DFT results

With HSE06@PBE, we obtain for Cl2 O1 Sr2 (space group Cmmm, no. 65) (keeping the Ba₂OCl₂ lattice) a computed band gap Eg of 4.56 eV.
Calculations on Cl1 Sb1 Ta1 (space group P3m1, no. 156) (under 6 GPa) with vdW-DF-cx yield a computed band gap Eg of 0.00 eV.
Calculations on S1 Se3 W2 (space group P3̄m1, no. 164) (under 1 GPa) with HSE06@PBE yield a computed band gap Eg of 1.00 eV.
With PBEsol, we obtain for Re1 S4 W1 (space group P6̄m2, no. 187) a computed band gap Eg of 0.00 eV.
Calculations on a sheet of stannic selenide with HSE03 yield a computed band gap Eg of 1.26 eV.
Calculations on zinc-blende aluminum monophosphide (+3.6% axial strain along [110] at fixed cross-section) with HSE06@PBE yield a computed band gap Eg of 2.18 eV. As measured, unstrained AlP (F-43m) has a band gap of 2.45 eV (300 K).
With r²SCAN+rVV10, we obtain for Au1 Mn3 Zn2 (space group Cmmm, no. 65) a computed band gap Eg of 0.00 eV.
With GFN1-xTB (tight binding), we obtain for Si2C3 (space group I-4m2) (+2.4% uniaxial strain along [001], other dimensions held) a computed band gap Eg of 1.77 eV.
With PBE, we obtain for Ba2BiTaO6 (space group R-3) a computed band gap Eg of 2.58 eV. As measured, Ba2BiTaO6 (R-3) has a band gap of 3.2 eV (film, 40 nm, optical absorption).
With HSE06@PBE, we obtain for Hf1 S3 Se1 Zr1 (space group P3m1, no. 156) ((0001)-plane biaxial strain: +3.6%) a computed band gap Eg of 1.73 eV.
With r2SCAN, we obtain for MnCo2Pd5 (space group Pm) a computed band gap Eg of 0.00 eV.
With PBEsol, we obtain for Cu1 Nb1 (space group P4/mmm, no. 123) a computed band gap Eg of 0.00 eV.